rock-salt AgCl, +1.6% biaxial strain in the (111) plane
functional: r²SCAN
remark: doubtful
directionally averaged hole effective mass (harmonic mean): 0.702 m0

Li2ThN2 (space group P-3), at 6 GPa
functional: PBEsol
calculated band gap: 2.07 eV

BaZrIn6 (space group No. 123)
functional: revPBE
volume per atom: 27.9 A^3/atom

SbGaP2 (space group No. 59)
functional: PBEsol
density: 5.561 g/cm3
average nearest-neighbor distance ⟨dNN⟩: 2.605 Å
unit-cell edge length a: 3.758 Å
lattice constant b: 5.378 Å
c-axis length: 7.489 Å
mean bond length between the Sb site and its 6 nearest neighbours: 2.717 Å

TiMoC2 (space group No. 25)
functional: PBE
N(E) within ~0.2 eV of EF: 0.847 states/eV per atom
avg. Fermi velocity vF: 2.610 10⁵ m/s

SbAl2P3 (space group P3m1)
functional: PBE
volume per atom: 24.1 A^3/atom

WReS2Se2 (space group No. 187), at 2 GPa
functional: PBE+D3(BJ)
unit-cell edge length a: 3.234 Å
c-axis length: 11.93 Å
density: 9.103 g/cm3
average nearest-neighbor distance ⟨dNN⟩: 2.454 Å
shortest W–neighbor distance in the first coordination shell: 2.523 Å
d_max from W to its first coordination shell: 2.523 Å

RuNi (space group P4/mmm), +4.5% shear strain between [001] and [100]
functional: WC
N(E) within ~0.2 eV of EF: 1.380 states/eV per atom
avg. Fermi velocity vF: 3.678 10⁵ m/s
strain energy Es: 14.52 meV per atom
shearing stress (τ): 8.599 GPa

RuAl2 (space group No. 139), +2% uniaxial strain along [100]
functional: PBE
lowest optical phonon frequency at Γ (imaginary shown as negative): 242.6 cm^-1

cubic Hf3N4 (space group I-43d)
functional: PBEsol
directionally averaged hole effective mass (harmonic mean): 0.576 m0

Sb2Te3 (space group No. 166), +1% biaxial strain in the (0001) plane, other dimensions held
functional: PBE+D3(BJ)
remark: without LO-TO splitting
maximum zone-center phonon frequency (no LO-TO splitting): 164 cm^-1
experiment: unstrained Sb2Te3 (rhombohedral, R-3m): highest zone-centre phonon 165 cm⁻¹ (Raman spectroscopy)

Pd2GeSi (space group P21/m), +4.5% shear strain between [001] and [100]
functional: MACE-MPA-0 (machine-learned potential)
strain energy Es: 7.646 meV per atom
shearing stress (τ): 3.488 GPa

tetragonal perovskite BaTiO3, +2% biaxial strain in the (001) plane, other dimensions held
functional: rigid-ion Morse (force field)
remark: doubtful
lowest optical phonon frequency at Γ (imaginary shown as negative): 179.5 cm^-1

ordered MoS0.5Se1.5, atomically thin sheet, +0.8% uniaxial strain along a shortest lattice vector
functional: HSE06@PBE
remark: doubtful
electron affinity χ: 3.31 eV

MgAl (space group No. 123)
functional: PBE
N(E) within ~0.4 eV of EF: 0.409 states/eV per atom

ordered CdSe0.5Te0.5 (space group No. 156)
functional: PBE+D3(BJ)
calculated band gap: 0.34 eV

NaTlSb2Se4 (space group No. 12), +2% uniaxial strain along [001], other dimensions held
functional: PBEsol
remark: without LO-TO splitting
maximum zone-center phonon frequency (no LO-TO splitting): 175 cm^-1

TaVN2 (space group P-6), -1% biaxial strain in the (0001) plane
functional: PBE
N(E) within ~0.4 eV of EF: 0.247 states/eV per atom
strain energy Es: 4.657 meV per atom
⟨σ∥⟩ (tension positive): -6.692 GPa

Nb2S3Se (space group P3m1)
functional: LDA
volume per atom: 19.2 A^3/atom

Li2TaNbO6 (space group No. 146), +3% biaxial strain in the (0001) plane
functional: RPBE
calculated band gap: 4.03 eV

gamma-GaSe (space group No. 160), +2% biaxial strain in the (0001) plane
functional: GW (G₀W₀@PBEsol)
calculated smallest direct gap: 1.327 eV
experiment: unstrained GaSe (R3m): band gap 2.01 eV (295 K, photoluminescence peak)

Nb2WCN2 (space group No. 38)
functional: SevenNet-l3i5 (machine-learned potential)
volume per atom: 11.0 A^3/atom

Mo3CrS4Se4 (space group P3m1), -1.6% uniaxial strain along [11-20]
functional: GFN1-xTB (tight binding)
remark: doubtful: it relaxed to a cell whose proportions differ from the given one's by over 8%
strain energy Es: 1.655 meV per atom
uniaxial stress (+ tensile, − compressive): -1.911 GPa

K2PbSnBr6 (space group No. 123)
functional: PET-OMat-S (machine-learned potential)
volume per atom: 41.4 A^3/atom